DFT results

Crystal  Symmetry  System  Theory  Result  experiment
trigonal Cd5HgS2Te4  P3m1  -  DFT-HSE06  lattice constant a 4.489 Å; lattice constant c 21.93 Å; density 5.803 g/cm³; mean distance to the nearest neighbour 2.704 Å  -
A15 Nb3Au  -  +3% (111) biaxial strain  DFT-r2SCAN  lattice constant a 5.261 Å; density 10.88 g/cm³; mean distance to the nearest neighbour 2.703 Å; shortest distance from Nb to its first shell of neighbours 2.632 Å; longest distance from Nb to its first shell of neighbours 3.363 Å; strain normal to the (111) plane -3.587 %  unstrained Nb3Au (Pm-3n): a = 5.203 Å
trigonal Pb5CdS5Se  P3m1  uniaxial strain ε = +2% along [0001]  DFT-HSE06  lattice constant a 4.161 Å; lattice constant c 20.90 Å; density 7.351 g/cm³; mean distance to the nearest neighbour 2.900 Å; shortest distance from S to its first shell of neighbours 2.741 Å; longest distance from S to its first shell of neighbours 3.069 Å  -
orthorhombic MoIr5  Cmmm  P = 8 GPa  DFT-r2SCAN  lattice constant a 3.833 Å; lattice constant b 11.45 Å; lattice constant c 3.846 Å; density 20.79 g/cm³; mean distance to the nearest neighbour 2.673 Å; shortest distance from Ir to its first shell of neighbours 2.659 Å  -
rhombohedral HgGa4Sb4Te  R3m  uniaxial strain ε = +2% along [11-20]  DFT-r2SCAN  lattice constant a 4.381 Å; lattice constant c 54.06 Å; density 5.990 g/cm³; mean distance to the nearest neighbour 2.665 Å; shortest distance from Ga to its first shell of neighbours 2.635 Å; longest distance from Ga to its first shell of neighbours 2.692 Å  -
Hf2NbN3  Immm  -  DFT-r2SCAN  lattice constant a 3.169 Å; lattice constant b 4.472 Å; lattice constant c 9.607 Å; density 12.00 g/cm³; mean distance to the nearest neighbour 2.225 Å  -
GeSb2Te4  R3m  +3% uniaxial strain along [11-20]  rVV10  lattice constant a 4.326 Å; lattice constant c 42.83 Å; density 5.824 g/cm³; mean distance to the nearest neighbour 3.016 Å; shortest distance from Te to its first shell of neighbours 2.863 Å; longest distance from Te to its first shell of neighbours 3.377 Å  unstrained GeSb2Te4 (stable, layered, R-3m): density 6.467 g/cm³ (calculated from lattice parameters)
HfSn3S3Se5  P3m1  -  rVV10  lattice constant a 3.828 Å; lattice constant c 24.12 Å; density 5.564 g/cm³; mean distance to the nearest neighbour 2.691 Å  -
MnO  Cmc21  -  DFT-PBEsol  lattice constant a 3.305 Å; lattice constant b 5.301 Å; lattice constant c 5.464 Å; density 4.921 g/cm³; mean distance to the nearest neighbour 1.975 Å  MnO (manganosite, Fm-3m): density 5.4 g/cm³
CuPt-ordered InAlP2  -  -  DFT-r2SCAN  lattice constant a 4.018 Å; lattice constant c 19.73 Å; density 3.681 g/cm³; mean distance to the nearest neighbour 2.410 Å; shortest distance from Al to its first shell of neighbours 2.354 Å; longest distance from Al to its first shell of neighbours 2.427 Å  -
tetragonal Cs2PbCl2At2  I4/mmm  uniaxial strain ε = +1% along [110]  DFT-r2SCAN  lattice constant a 5.747 Å; lattice constant c 19.46 Å; density 4.982 g/cm³; mean distance to the nearest neighbour 3.250 Å; shortest distance from At to its first shell of neighbours 3.288 Å; longest distance from At to its first shell of neighbours 3.288 Å  -
Heusler HfCo2Sn  Fm-3m  -  DFT-r2SCAN  lattice constant a 6.221 Å; density 11.45 g/cm³; mean distance to the nearest neighbour 2.694 Å  a = 6.218 Å, density 11.56 g/cm³ (AlCu2Mn type, X-ray density)
orthorhombic GaAl4P2As3  Imm2  -  DFT-r2SCAN  lattice constant a 3.956 Å; lattice constant b 3.956 Å; lattice constant c 27.96 Å; density 3.525 g/cm³; mean distance to the nearest neighbour 2.411 Å  -
tetragonal Hf2RhAu3  P4mm  uniaxial strain ε = +1% along [110]  DFT-r2SCAN  lattice constant a 3.519 Å; lattice constant c 8.656 Å; density 16.28 g/cm³; mean distance to the nearest neighbour 2.815 Å; shortest distance from Au to its first shell of neighbours 2.792 Å; longest distance from Au to its first shell of neighbours 3.013 Å  -
YAgTe2  P-3m1  -  DFT-HSE06  lattice constant a 4.350 Å; lattice constant c 7.054 Å; density 6.493 g/cm³; mean distance to the nearest neighbour 3.061 Å  YAgTe2 (trigonal, CuScS2 type, P3m1): density 6.6 g/cm³ (X-ray)
rhombohedral LaNiCu2  R3m  -  DFT-r2SCAN  lattice constant a 4.151 Å; lattice constant c 14.43 Å; density 7.515 g/cm³; mean distance to the nearest neighbour 2.533 Å  -